First-principles data

We ran r2SCAN meta-GGA on hexagonal C1 Nb2 P1 [P63/mmc, #194] and found that its bulk modulus is 233 GPa.
We ran r2SCAN meta-GGA on YHfAl4 [F-43m] and found that its bulk modulus is 105 GPa.
When orthorhombic ordered Sr0.5Ca0.5PdAl2 [Amm2, #38] is calculated with r2SCAN meta-GGA, the bulk modulus is 57 GPa.
We ran r2SCAN+rVV10 on cubic C3 Cl1 O3 Tc1 [I-43m, #217] and found that its bulk modulus is 15 GPa.
We ran r2SCAN+U on trigonal F6 Na2 U1 [P-3, #147] and found that its bulk modulus is 63 GPa.
We ran r2SCAN meta-GGA on triclinic In3 La2 Ru2 [P-1, #2] and found that its bulk modulus is 79 GPa.
When orthorhombic Mg1 Zn10 Zr1 [Pmmm, #47] is calculated with r2SCAN meta-GGA, the bulk modulus is 95 GPa.
When orthorhombic Y5 Zr1 [Amm2, #38] is calculated with r2SCAN meta-GGA, the bulk modulus is 46 GPa.
We ran r2SCAN meta-GGA on tetragonal Cu6 Ge2 Y1 [P4/mmm, #123] and found that its bulk modulus is 123 GPa.
When rhombohedral Fe9 Sc2 Y1 [R-3m, #166] is calculated with r2SCAN meta-GGA, the bulk modulus is 116 GPa.
We ran r2SCAN meta-GGA on tetragonal Ge2 Mg1 Ru2 Sr1 [P4mm, #99] and found that its bulk modulus is 67 GPa.
When tetragonal Cl5 K1 Sn2 [I4/mcm, #140] is calculated with r2SCAN+rVV10, the bulk modulus is 18 GPa.
We ran r2SCAN meta-GGA on monoclinic Ba2 Li1 N4 Re1 [P21/m, #11] and found that its bulk modulus is 66 GPa.
When monoclinic C3 Cr2 Sc2 [C2/m, #12] is calculated with r2SCAN meta-GGA, the bulk modulus is 171 GPa.
When cubic Hf1 Ru1 Te1 [F-43m, #216] is calculated with r2SCAN meta-GGA, the bulk modulus is 157 GPa.
We ran r2SCAN meta-GGA on rhombohedral C1 N4 Y5 [R-3m, #166] and found that its bulk modulus is 159 GPa.
When rhombohedral Ge2 O3 [R-3, #148] is calculated with r2SCAN+rVV10, the bulk modulus is 53 GPa.
When trigonal Ba4 Fe1 O9 Rh2 [P321, #150] is calculated with r2SCAN+U, the bulk modulus is 112 GPa.
We ran r2SCAN meta-GGA on AgCuS4 [P2/c] and found that its bulk modulus is 45 GPa.
We ran r2SCAN+rVV10 on tetragonal As4 Ca1 [P41212, #92] and found that its bulk modulus is 43 GPa.
When tetragonal As5 Sc1 Y4 [I4/m, #87] is calculated with r2SCAN meta-GGA, the bulk modulus is 83 GPa.
When hexagonal As1 K1 Pb1 [P63mc, #186] is calculated with r2SCAN+rVV10, the bulk modulus is 26 GPa.
When orthorhombic Au1 Pd1 Rh1 Zr1 [Pmmm, #47] is calculated with r2SCAN meta-GGA, the bulk modulus is 197 GPa.
We ran r2SCAN meta-GGA on tetragonal Cu1 Hf1 Sc1 Zr1 [P4mm, #99] and found that its bulk modulus is 89 GPa.
Experiment gives Cr2GaC (P63/mmc) a bulk modulus of 188 GPa (powder, synchrotron XRD in a diamond anvil cell to 50 GPa). When hexagonal Cr2GaC (chromium gallium carbide) [P63/mmc, #194] is calculated with r2SCAN meta-GGA, the bulk modulus is 143 GPa.
When Ba2Cu(AsO4)2 [C2/m] is calculated with r2SCAN meta-GGA, the bulk modulus is 58 GPa.
We ran r2SCAN meta-GGA on Hf6NiAs2 [P-62m] and found that its bulk modulus is 145 GPa.
We ran r2SCAN meta-GGA on Y2NbIr4Ga3 [P-4m2] and found that its bulk modulus is 153 GPa.
We ran r2SCAN meta-GGA on CeIrAl [Pnma] and found that its bulk modulus is 118 GPa.
We ran r2SCAN meta-GGA on monoclinic C1 La6 S5 [C2/m, #12] and found that its bulk modulus is 84 GPa.
When WO(SO4)2 [P21/c] is calculated with r2SCAN+rVV10, the bulk modulus is 18 GPa.
When Fe3ZnN [R-3m] is calculated with r2SCAN meta-GGA, the bulk modulus is 168 GPa.